First-principles data

formula	symmetry	case	method	remark	result	experimental value
Mg2TaN3	C2/c	(110) surface, 5.0 Å film	PBEsol	-	ionization potential 4.5 eV	-
Y3PdAg2 (110)	P4/mmm, #123	film 10.0 angstroms in thickness	vdW-DF3-opt2	doubtful: it includes the strain energy of another functional's geometry	surface energy 1.2 J/m²	-
zinc-blende indium monoantimonide	-	-	r2SCAN	-	volume 35 Å³ per atom	volume 33.98 Å³/atom (diffraction)
SrAl6HfO12	C2, #5	neutral aluminum monovacancy (site 4 of 4), 40-atom simulation cell	PBEsol	doubtful: the cell isn't fully relaxed	calculated widest gap near the Fermi level 3.116 eV; calculated gap between filled and empty levels 0.042 eV	-
B2 RhIn	-	-	LDA	-	density of states within about 0.4 eV of the Fermi level 0.497 states/eV per atom	-
VNbO4 (010)	Pbcn, #60	film 11.5 angstroms in thickness	HSE06	-	calculated band gap 1.6 eV	-
SrSnF6	R-3	In substituting for Sn, 1 in 4	r2SCAN	-	net spin moment of the cell 1 μB; largest spin moment on one atom 0.156 μB	-
monoclinic Sr2ScSbO6 (010)	-	film 8.5 angstroms in thickness	PBEsol	-	calculated band gap 2.2 eV	-